Task: estimate the r2SCAN+rVV10 result for ScPdNi4 [#216].
Answer: electronic DOS in a window of about ±0.4 eV centered on the Fermi energy 1.153 states/eV per atom

Task: estimate the PET-OMat-S (machine-learned potential) result for IrRh2In3 [#65] (remark: without LO-TO splitting).
Answer: highest-frequency Γ mode without LO–TO splitting 185 cm⁻¹

Q: What does PBEsol give for an InCu3O2(110) slab [#64] (11.4 Å thick film)?
A: The conduction band minimum below the vacuum level is 4.2 eV.

Task: estimate the r²SCAN result for TaNbWMo [#216].
Answer: atomic volume 17 Å3/atom

Task: estimate the TASK result for a MgScZr(001) slab [#129] (13.4 Å thick film).
Answer: electronic DOS in a window of about ±0.2 eV centered on the Fermi energy 0.859 states/eV per atom

Task: estimate the r²SCAN result for Ir substituting for Sb (site 1 of 2) in Ca2Sb2O7 [Imma] (1 in 8).
Answer: total magnetic moment per cell 2 Bohr magnetons

Task: estimate the HISS result for a neutral O interstitial in NaRhS2 [R-3m] (28-atom cell).
Answer: calculated max. energy gap near EF 2.855 eV and calculated energy separation between the highest filled and lowest empty states 2.855 eV

Task: estimate the r²SCAN result for a RhPtCu2(11-20) slab [#160] (5.3 Å thick film).
Answer: surface formation energy 2.1 J m⁻²

Q: What does HSE06 give for a neutral gold vacancy (V_Au) in MgAuF5 [#2] (28-atom supercell)?
A: The calculated energy separation between the highest filled and lowest empty states is 2.445 eV, the total magnetic moment per cell is 1 Bohr magnetons and the highest spin magnetic moment among all atomic sites is 0.644 Bohr magnetons.

Q: What does r²SCAN give for boron replacing silicon (B_Si) in TiOsRuSi [#216] (substitution level 1/8)?
A: The calculated energy separation between the highest filled and lowest empty states is 0.000 eV.

Task: estimate the r²SCAN result for CePd2Al3In5 [#8].
Answer: E_form -0.4 eV atom⁻¹

Task: estimate the r²SCAN result for B5PAs2Sb2 [#44].
Answer: harmonic mean of the directional hole effective masses 0.220 m_e

Q: What does HISS give for a Mn4AlSnC2(11-20) slab [#187] (4.4 Å thick film) (remark: not the ground state)?
A: The total magnetic moment per atom is 1.5 Bohr magnetons per atom.

Task: estimate the r2SCAN+rVV10 result for a FeCo8Ni3(10-10) slab [#162] (11.1 Å thick film).
Answer: vacuum work function 4.6 eV

Task: estimate the r2SCAN-L result for Ta3Pd2 [#139] (remark: doubtful: it includes the strain energy of another functional's geometry).
Answer: E_form -0.3 eV atom⁻¹

Task: estimate the PBEsol result for LaNiRhSn2 [#129].
Answer: atomic volume 20 Å3/atom

Task: estimate the HSE06 result for Sn3Ge6Si [#8].
Answer: electronic DOS in a window of about ±0.4 eV centered on the Fermi energy 0.014 states/eV per atom

Q: What does HISS give for Ni5GeS2 [I4/mmm]?
A: The calculated band-gap energy is 0.0 eV.

Q: What does HISS give for sulfur replacing carbon (S_C) (site 1 of 4) in disilicon carbide [#8] (substitution level 1/12)?
A: The electronic DOS in a window of about ±0.4 eV centered on the Fermi energy is 0.019 states/eV per atom.

Task: estimate the r²SCAN result for Y4N2BrCl5 [#8].
Answer: mean bond length at the Cl site for 3-fold coordination 2.787 Å and mean bond length at the Br site for 3-fold coordination 2.973 Å

Measurements on Ca3GeO (Pm-3m) find a = 4.728 Å (diffraction).
Q: What does r²SCAN give for cubic antiperovskite Ca3GeO [#221]?
A: The lattice parameter along the a axis is 4.705 Å.

Task: estimate the LDA result for a sheet of TiNbSe [P4/nmm] (1 layer).
Answer: electronic DOS in a window of about ±0.2 eV centered on the Fermi energy 0.605 states/eV per atom

Task: estimate the PET-MAD-S 1.6 (machine-learned potential) result for a neutral gold antisite on the zirconium site (Au_Zr) (14-fold site) in Zr4PdAu [#123] (24 atoms per supercell, pure elements as reference).
Answer: energy of formation 0.2 eV

Q: What does GFN1-xTB (tight binding) give for I substituting for Se (next to 1 Nb and 2 Zr) in a sheet of Zr2NbSe6 (1 in 18) (remark: doubtful: the cells may differ in a second way, such as a distortion that only some of them made, so their differences needn't come from the stated change)?
A: The electronic DOS in a window of about ±0.4 eV centered on the Fermi energy is 0.696 states/eV per atom.

Task: estimate the Stillinger-Weber (force field) result for Cd5ZnS2Se4 [#157].
Answer: Voigt–Reuss–Hill shear modulus 34.02 GPa, aggregate Young's modulus Y (VRH) 85.32 GPa, C11 105.6 GPa, C12 36.30 GPa, C13 31.84 GPa and C33 108.7 GPa

Task: estimate the r2SCAN+D3(BJ) result for a RbBS3(001) slab [#14] (11.2 Å thick film).
Answer: conduction band minimum below the vacuum level 2.6 eV

Q: What does HISS give for the (010) surface of TlInTiF6 [Cm] (9.1 Å film)?
A: The calculated smallest direct gap is 4.021 eV.

Q: What does AM05 give for tungsten replacing copper (W_Cu) in 2H-YCuO2 (substitution level 1/8)?
A: The total magnetic moment per cell is 1 Bohr magnetons and the highest spin magnetic moment among all atomic sites is 0.815 Bohr magnetons.

Q: What does LDA give for Zr2TiMoC4 [#2]?
A: The electronic DOS in a window of about ±0.4 eV centered on the Fermi energy is 0.341 states/eV per atom.

Q: What does MACE-MPA-0 (machine-learned potential) give for HfZrAg [#129] (remark: doubtful: it relaxed to a cell whose proportions differ from the given one's by over 8%)?
A: The E_form is -0.1 eV atom⁻¹.

Task: estimate the HSE06 result for Pb substituting for Cd in CdCN2 [R-3m] (1 in 13) (remark: doubtful: it includes the strain energy of another functional's geometry).
Answer: ΔE_sub 0.6 eV

Q: What does r²SCAN give for MgCuAgGeO4 [#82] (remark: doubtful: the cell and its end members may not have kept one structure)?
A: The mixing energy relative to MgAg2GeO4 and MgCu2GeO4 in the I-4 structure is 9.101 meV per atom.